Te5Se7 (P1, #1), neutral selenium vacancy (V_Se) (site 5 of 7), 36-atom cell by r²SCAN → theoretical largest Eg near the Fermi energy 0.339 eV, theoretical HOMO-LUMO gap 0.000 eV
BaEuTi2O6 (P4/mmm, #123), nitrogen substituting for oxygen (N_O) (site 1 of 2), 8.33% N by GGA-PBEsol → unit-cell edge length a 5.629 Å, unit-cell edge length c 3.886 Å, ⟨d⟩ from the doped site to its 2 NNs 1.891 Å, atomic volume change ΔΩ/Ω0 1.355 %
CaMgNi4 (F-43m, #216), indium substituting for magnesium (In_Mg), 1 in 4 by GGA-PBEsol → DOS near EF (about ±0.4 eV) 0.890 states/eV per atom
4H-SnS2, two-dimensional crystal, 1 layer by r²SCAN+D3(BJ) → VBM depth below vacuum 7.09 eV [experimental value: SnS2 (P-3m1): ionisation energy = 6.44 eV (single crystal, 300 K, slight surface contamination, possible band bending, XPS)]
CaF2-type CoSi2 (110) surface, 7.6 Å film by GGA-PBE → WF 4.96 eV [experimental value: CoSi2 (Fm-3m): work function = 4.4 eV]
Ge3STe2 (010) surface (Cm, #8), 6.1 Å film by GGA-PBEsol → VBM depth below vacuum 4.74 eV
NbSSe (P-3m1, #164), two-dimensional crystal, 4 layers by PBE+D3(BJ) → energy of cleavage 0.55 J/m²
ZnO, thin film exposing the (10-10) face, about 11 Å thick, with Mg for the outermost Zn by optB88-vdW → electron affinity χ 3.90 eV
B2 CoAl (110) surface, 10.0 Å film by vdW-DF-cx → DOS near EF (about ±0.2 eV) 0.592 states/eV per atom
Al2PAs (R3m, #160) by revTPSS → hole effective mass (harmonic mean over directions) 0.299 m₀
WTe2 (Pmn2_1, #31), two-dimensional crystal, 3 layers by r²SCAN+rVV10 (remark: doubtful) → WF 4.53 eV [experimental value: WTe2 (Pmn21): work function = 4.9 eV ((001) face, laser ARPES)]
D023-ZrGa3 (I4/mmm), (100) surface, 6.0 Å film by r²SCAN → DOS near EF (about ±0.2 eV) 0.381 states/eV per atom
Sc2Ni2Sn (100) surface (P4/mbm, #127), 10.5 Å film by PET-OMat-S (machine-learned potential) → surface formation energy 1.32 J/m²
Fe2CoNi (Pmmm), (110) surface, 8.2 Å film by GGA-PBEsol → DOS near EF (about ±0.2 eV) 1.176 states/eV per atom, DOS spin polarization near EF -68.28 %, maximum site-projected spin moment 2.840 μB
InSb by PET-OMat-S (machine-learned potential) → atomic volume 36.5 Å^3/atom [experimental value: volume = 33.85 Å³/atom (diffraction)]
PdNiGe2 (Pmn2_1, #31) by GGA-PBEsol → DOS near EF (about ±0.2 eV) 0.331 states/eV per atom, Hill shear modulus 53.86 GPa, Young's modulus (Voigt–Reuss–Hill average) 143.7 GPa